First-principles data

BaSrCaMg in P4mm, (1+1) SL | PBEsol | V/N: 43 Å^3/atom
CsCl-type HfRh | PET-OMat-S (machine-learned potential) | V/N: 17 Å^3/atom; vs observed: volume = 16.80 Å³/atom (diffraction)
TaNi₃Ga₂ in P4/mmm | r2SCAN | V/N: 13 Å^3/atom
CoPdMnNi in R3m, 1 + 1 superlattice | HSE06 (remark: doubtful: it relaxed to a cell whose proportions differ from the given one's by over 8%) | V/N: 14 Å^3/atom
Ta₂Nb₅V₅ in P2/c, (2+2) SL | r2SCAN | V/N: 16 Å^3/atom
Cu2CdGeS4 in I-42m | PBEsol | V/N: 19 Å^3/atom; vs observed: Cu2CdGeS4 (Pmn21): volume = 19.85 Å³/atom (diffraction)
BaHOBr in P6₃mc | r2SCAN | V/N: 24 Å^3/atom
CaCu₂O₃ in Pmmn | SevenNet-l3i5 (machine-learned potential) | V/N: 13 Å^3/atom